{"compound": "ordered Mg₀.₄Cd₀.₂Zn₀.₄Se", "space_group": "#119", "method": "DFT-HSE06", "calculated band-gap energy [eV]": 2.6}
{"compound": "Cd₇Se₃Te₄", "space_group": "#160", "method": "DFT-PBEsol", "remark": "doubtful: the gap is so narrow that the bands may be crossed or inverted", "calculated band-gap energy [eV]": 0.1}
{"compound": "Ge₂As₂Te₅", "space_group": "#164", "system": "+1.5% uniaxial deformation along [0001]", "method": "DFT-HSE06", "calculated band-gap energy [eV]": 0.6}
{"compound": "ordered NaIn₀.₅Ga₀.₅Te₂", "space_group": "#25", "method": "DFT-r2SCAN", "calculated band-gap energy [eV]": 0.8}
{"compound": "AuCl₃ (auric chloride)", "space_group": "#14", "method": "GW (G0W0@PBEsol)", "calculated band-gap energy [eV]": 2.8}
{"compound": "ZnGa2SnO6", "space_group": "R3", "system": "+3% uniaxial strain along [11-20]", "method": "DSH", "calculated band-gap energy [eV]": 4.6}
{"compound": "HgHfS₂", "space_group": "#166", "method": "DFT-r2SCAN", "calculated band-gap energy [eV]": 0.4}
{"compound": "TaZrScO₆", "space_group": "#102", "system": "sheared by +0.75% between the [001] and [110] axes", "method": "DFT-HSE06", "calculated band-gap energy [eV]": 4.9}
{"compound": "Sc6SeTe8", "space_group": "P3m1", "system": "+2% biaxial strain in the (0001) plane", "method": "r²SCAN+rVV10", "calculated band-gap energy [eV]": 0.8}
{"compound": "anatase-type tin(IV) oxide", "space_group": "#141", "method": "DFT-HSE06", "calculated band-gap energy [eV]": 3.3, "expt.": "SnO2 (rutile, P42/mnm): band gap = 3.8 eV (powder, UV-vis-NIR diffuse reflectance)"}
{"compound": "Pt₃NiSrS₅O₃", "space_group": "#8", "method": "DFT-HSE06", "calculated band-gap energy [eV]": 1.3}
{"compound": "Hf₃Ca₄O₁₀", "space_group": "#139", "system": "fixed Sr₄Hf₃O₁₀ cell", "method": "DFT-HSE06", "calculated band-gap energy [eV]": 5.0}
{"compound": "WHfO₄", "space_group": "#109", "method": "optB88-vdW", "calculated band-gap energy [eV]": 0.0}
{"compound": "TiHfSr₃O₇", "space_group": "#107", "system": "under biaxial strain of +2.25% in the (110) plane, other dimensions fixed", "method": "PBE0", "calculated band-gap energy [eV]": 3.9}
{"compound": "CuLa₃", "space_group": "#62", "method": "DFT-r2SCAN", "calculated band-gap energy [eV]": 0.0}
{"compound": "HgVS2", "space_group": "Pmc21", "system": "spins ferromagnetic", "method": "optB86b-vdW", "calculated band-gap energy [eV]": 0.0}